Simulation summary

r²SCAN+rVV10 predicts that antimonyl bromide (space group Pmn21) has a mean atomic volume of 20.5 Å^3/atom.

rev-vdW-DF2 predicts that SbAsO3 (space group P21) has a mean atomic volume of 16.9 Å^3/atom. In the lab, SbAsO3 (P21/c) shows a volume of 16.22 Å³/atom (diffraction).

r²SCAN+rVV10 gives CdRbSbTe3 (space group Cmc21) a mean atomic volume of 35.0 Å^3/atom.

r2SCAN meta-GGA gives half-Heusler MgLiAs a mean atomic volume of 19.5 Å^3/atom.

r2SCAN meta-GGA predicts that LuLa5F18 (space group P1) has a mean atomic volume of 13.3 Å^3/atom.

r2SCAN meta-GGA predicts that Ag3B6O10I (space group R3m) has a mean atomic volume of 12.1 Å^3/atom. Measurements on Ag3B6O10I (Pnma) find a volume of 13.04 Å³/atom (293 K, diffraction).

r²SCAN+rVV10 gives Sn3Sb2 (space group R-3m) a mean atomic volume of 29.0 Å^3/atom.

GGA-PBEsol gives YPd2Be2 (space group P4/mmm) a mean atomic volume of 14.7 Å^3/atom.

r2SCAN meta-GGA predicts that WC-type ZrSe (space group P-6m2) has a mean atomic volume of 20.1 Å^3/atom.

HSE06 hybrid DFT predicts that CaZnNCl (space group P-3m1) has a mean atomic volume of 18.4 Å^3/atom.

r2SCAN meta-GGA predicts that Nb2BAs (space group P63/mmc) has a mean atomic volume of 14.9 Å^3/atom.

r²SCAN+rVV10 predicts that Zr2BaS3 (space group P-3m1) has a mean atomic volume of 21.3 Å^3/atom.